{"formula": "manganese platinum selenide MnPtSe4", "sg": "C2/m", "xc": "rev-vdW-DF2", "mean atomic volume [A^3/atom]": 20.5}
{"formula": "FePt4Zn", "sg": "P4/mmm", "case": "-1.5% biaxial strain in the (001) plane", "xc": "SCAN+rVV10", "mean atomic volume [A^3/atom]": 13.8}
{"formula": "RaMgBiH", "sg": "P3m1", "xc": "PBEsol", "mean atomic volume [A^3/atom]": 27.2}
{"formula": "Bi2 S4 Sb1", "sg": "Imma", "case": "-2% uniaxial strain along [100]", "xc": "HSE06", "mean atomic volume [A^3/atom]": 26.2}
{"formula": "ruthenium telluride RuTe5", "sg": "Cmmm", "xc": "MACE-MPA-0 (machine-learned potential)", "remark": "doubtful: it relaxed to a cell whose proportions differ from the given one's by over 8%", "mean atomic volume [A^3/atom]": 30.1}
{"formula": "Ga8 S3 Se5", "sg": "P3m1", "case": "+2% biaxial strain in the (0001) plane", "xc": "r2SCAN+D3(BJ)", "mean atomic volume [A^3/atom]": 24.0}
{"formula": "intermetallic ErTi2Ga4", "sg": "I4/mmm", "case": "+1% biaxial strain in the (001) plane", "xc": "PBEsol", "mean atomic volume [A^3/atom]": 17.3, "lab value": "unstrained ErTi2Ga4 (I4/mmm): volume = 17.57 Å³/atom (diffraction)"}
{"formula": "molybdenum sesquisulfide (Mo2S3)", "sg": "P21/m", "case": "+2.25% biaxial strain in the (001) plane", "xc": "GFN1-xTB (tight binding)", "remark": "doubtful: it relaxed to a cell whose proportions differ from the given one's by over 8%", "mean atomic volume [A^3/atom]": 19.2, "lab value": "unstrained Mo2S3 (P21/m): volume = 16.48 Å³/atom (diffraction)"}
{"formula": "Sn3Si2", "sg": "R3m", "case": "+0.8% uniaxial strain along [11-20]", "xc": "r2SCAN", "mean atomic volume [A^3/atom]": 28.8}
{"formula": "ruthenium tetroxide (RuO4)", "sg": "C2/c", "case": "at 1.5 GPa", "xc": "HSE06+D3", "mean atomic volume [A^3/atom]": 14.7}
{"formula": "C12H8N2S4", "sg": "P-1", "xc": "r2SCAN+D3(BJ)", "mean atomic volume [A^3/atom]": 11.6}
{"formula": "lanthanum cobalt germanide LaCoGe3", "sg": "I4mm", "xc": "PBEsol", "mean atomic volume [A^3/atom]": 18.1, "lab value": "volume = 18.67 Å³/atom (diffraction)"}
{"formula": "Ag2PbSiO4", "sg": "I-4", "case": "at 4 GPa", "xc": "PET-MAD-S 1.6 (machine-learned potential)", "mean atomic volume [A^3/atom]": 13.9}
{"formula": "C1 N2 V2 W1", "sg": "I4/mmm", "xc": "PBEsol", "mean atomic volume [A^3/atom]": 9.1}
{"formula": "SrMgSSe", "sg": "R3m", "xc": "B1WC", "mean atomic volume [A^3/atom]": 23.1}
{"formula": "Ru2Al3", "sg": "I4/mmm", "xc": "HSE06", "mean atomic volume [A^3/atom]": 13.4}
{"formula": "Mg2 O8 S1 Te1", "sg": "P-4m2", "xc": "HSE06", "mean atomic volume [A^3/atom]": 22.6}
{"formula": "intermetallic BaSr2Hg4", "sg": "Immm", "xc": "SevenNet-l3i5 (machine-learned potential)", "mean atomic volume [A^3/atom]": 35.0}
{"formula": "La2TbAg", "sg": "Imm2", "xc": "MACE-MPA-0 (machine-learned potential)", "remark": "not the ground state", "mean atomic volume [A^3/atom]": 30.6}
{"formula": "B1 Sb2 Sc4", "sg": "I4/mmm", "xc": "PET-OMAD-S (machine-learned potential)", "mean atomic volume [A^3/atom]": 21.3}
{"formula": "cerium fluorosulfide (CeSF)", "sg": "P4/nmm", "xc": "SevenNet-l3i5 (machine-learned potential)", "mean atomic volume [A^3/atom]": 18.2, "lab value": "volume = 18.45 Å³/atom (diffraction)"}
{"formula": "intermetallic Ru4IrCo", "sg": "P3m1", "xc": "BEEF-vdW", "mean atomic volume [A^3/atom]": 13.6}
{"formula": "magnesium orthosilicate (Mg2SiO4)", "sg": "I4/mmm", "xc": "MACE-MPA-0 (machine-learned potential)", "mean atomic volume [A^3/atom]": 9.4, "lab value": "Mg2SiO4 (Pnma): volume = 10.31 Å³/atom (77 K, diffraction)"}
{"formula": "intermetallic Pt8Al", "sg": "I4/mmm", "xc": "OFR2", "mean atomic volume [A^3/atom]": 14.9}
{"formula": "cesium gold sulfide CsAuS2", "sg": "Cmcm", "xc": "MACE-MPA-0 (machine-learned potential)", "mean atomic volume [A^3/atom]": 38.8}
{"formula": "intermetallic Fe5PdNi6", "sg": "Cmmm", "case": "-4.5% uniaxial strain along [100]", "xc": "PBEsol", "mean atomic volume [A^3/atom]": 11.0}
{"formula": "GaAlPSb", "sg": "Pmc21", "xc": "PBEsol", "mean atomic volume [A^3/atom]": 24.3}
{"formula": "Ti4WCu3", "sg": "P4/mmm", "case": "-1.5% biaxial strain in the (100) plane", "xc": "EAM (force field)", "mean atomic volume [A^3/atom]": 15.1}
{"formula": "intermetallic RhPt3", "sg": "Pmmn", "xc": "PBEsol", "mean atomic volume [A^3/atom]": 14.7}
{"formula": "aluminum gold phosphide AlAu5P", "sg": "P4/mmm", "xc": "OFR2", "mean atomic volume [A^3/atom]": 17.3}
{"formula": "arsenic monosulfide (AsS)", "sg": "C2/c", "case": "at 1.5 GPa", "xc": "r2SCAN+D3(BJ)", "mean atomic volume [A^3/atom]": 23.0, "lab value": "AsS (C2/c) at ambient pressure: volume = 25.36 Å³/atom (diffraction)"}
{"formula": "B5P2AsSb2", "sg": "P1", "case": "P1 order with 56% unlike pairs", "xc": "MACE-MPA-0 (machine-learned potential)", "mean atomic volume [A^3/atom]": 14.7}